DFT results

r2SCAN run on Ta2WMo6 in C2/m, -2% uniaxial strain along [001] finished: length of lattice vector a = 13.23 Å, cell length b = 4.511 Å, lattice constant c = 5.174 Å, mass density = 12.93 g/cm3, avg. NN distance rNN = 2.709 Å, shortest Mo–X distance (X in the first shell) = 2.699 Å
PBEsol run on Cs2NpBr6 in Fm-3m (remark: not the ground state) finished: length of lattice vector a = 10.98 Å, mass density = 4.927 g/cm3, avg. NN distance rNN = 2.992 Å [experimental value: a = 11.082 Å (diffraction)]
r2SCAN+rVV10 run on HfTiSnS6 in P3m1 finished: length of lattice vector a = 3.575 Å, lattice constant c = 17.54 Å, mass density = 4.597 g/cm3, avg. NN distance rNN = 2.512 Å
HSE06 run on SrCaB4C4 in I422 finished: length of lattice vector a = 5.364 Å, lattice constant c = 7.834 Å, mass density = 3.226 g/cm3, avg. NN distance rNN = 1.788 Å
r2SCAN run on Zr8Fe3Pt in C222 finished: length of lattice vector a = 5.728 Å, cell length b = 8.978 Å, lattice constant c = 8.949 Å, mass density = 7.883 g/cm3, avg. NN distance rNN = 2.692 Å, shortest Zr–X distance (X in the first shell) = 2.636 Å
PBEsol run on FePd8Cu2 in C2/m, -2% biaxial strain in the (001) plane finished: length of lattice vector a = 13.35 Å, cell length b = 3.769 Å, lattice constant c = 6.191 Å, mass density = 11.50 g/cm3, avg. NN distance rNN = 2.610 Å, shortest Fe–X distance (X in the first shell) = 2.619 Å
r2SCAN run on SrScPt2Ga2 in P-3m1 finished: length of lattice vector a = 4.394 Å, lattice constant c = 7.413 Å, mass density = 8.871 g/cm3, avg. NN distance rNN = 2.741 Å
r2SCAN run on Ga4Al4AsPSb6 in Cm finished: length of lattice vector a = 29.00 Å, cell length b = 4.246 Å, lattice constant c = 7.352 Å, mass density = 4.639 g/cm3, avg. NN distance rNN = 2.564 Å, conventional unit-cell parameter β = 104.7 deg
r2SCAN run on Mo2Ga2C in P6_3/mmc, -0.8% uniaxial strain along [0001] finished: length of lattice vector a = 3.060 Å, lattice constant c = 17.83 Å, mass density = 7.888 g/cm3, avg. NN distance rNN = 2.243 Å, shortest C–X distance (X in the first shell) = 2.114 Å, longest C–neighbour distance in the first coordination sphere = 2.114 Å [experimental value: unstrained Mo2Ga2C (P63/mmc): a = 3.031, c = 18.11 Å]
r2SCAN run on Hf2TiO5 in Cmc2_1 finished: length of lattice vector a = 3.970 Å, cell length b = 10.51 Å, lattice constant c = 10.47 Å, mass density = 7.370 g/cm3, avg. NN distance rNN = 2.051 Å, shortest Hf–X distance (X in the first shell) = 2.006 Å
HSE06+D3 run on NbSeSH in R3m, -3% uniaxial strain along [11-20] finished: length of lattice vector a = 3.339 Å, lattice constant c = 19.43 Å, mass density = 5.551 g/cm3, avg. NN distance rNN = 2.203 Å, shortest S–X distance (X in the first shell) = 2.476 Å, longest S–neighbour distance in the first coordination sphere = 2.580 Å
r2SCAN+D3(BJ) run on W2ReS4Se2 in Cm, at 1 GPa finished: length of lattice vector a = 12.55 Å, cell length b = 3.210 Å, lattice constant c = 9.638 Å, mass density = 8.456 g/cm3, avg. NN distance rNN = 2.418 Å, shortest S–X distance (X in the first shell) = 2.374 Å